{"compound": "rhombohedral Al4C3", "space_group": "R-3m", "system": "neutral C vacancy (6-fold site), under -1.5% of biaxial strain in the (0001) plane, 28-atom cell", "method": "GGA-PBEsol", "remark": "doubtful: the moment doesn't fit the electron count, so bands are partly filled on this k-mesh", "net spin moment of the cell [μB]": 0.647, "largest spin moment on one atom [μB]": 0.023}
{"compound": "β-Si3N4", "space_group": "P63/m", "system": "(0001) surface, 4.4 Å film", "method": "GGA-PBE", "surface energy [J/m2]": 2.78, "experiment": "Si3N4 (phase not stated): mean surface energy 1.8 J/m² (clean powder)"}
{"compound": "CuAu-ordered Al0.5In0.5As", "system": "neutral vacant arsenic site (Va(As)), (001) biaxial strain ε = +2.4% (indexed on the ordered crystal's axes), 32 atoms per cell, elemental reference states", "method": "GGA-PBEsol", "formation energy [eV]": 3.18}
{"compound": "Pb4SO3", "system": "two-dimensional crystal", "method": "HSE06@PBE", "calculated band gap [eV]": 2.59}
{"compound": "ordered In0.5Al0.5N (1 0 0) surface", "space_group": "Pna2_1, orthorhombic", "system": "14.4 Å thick", "method": "GGA-PBE", "surface energy [J/m2]": 1.58}
{"compound": "TaVO5 (0 1 0) surface", "space_group": "P2_1/m, monoclinic", "system": "9.3 Å thick", "method": "r2SCANh", "calculated smallest direct gap [eV]": 2.381}
{"compound": "beta-gallium monosulfide", "system": "two-dimensional crystal, 3-layer-thick film", "method": "PBEsol+D3", "ionization potential [eV]": 5.75, "experiment": "GaS (P63/mmc): ionisation energy 6.5 eV (ultraviolet photoemission in ultrahigh vacuum)"}
{"compound": "TiGeSi (0 1 0) surface", "space_group": "Fdd2, orthorhombic", "system": "10.7 Å thick", "method": "CHGNet 0.3.0 (machine-learned potential)", "surface energy [J/m2]": 0.87}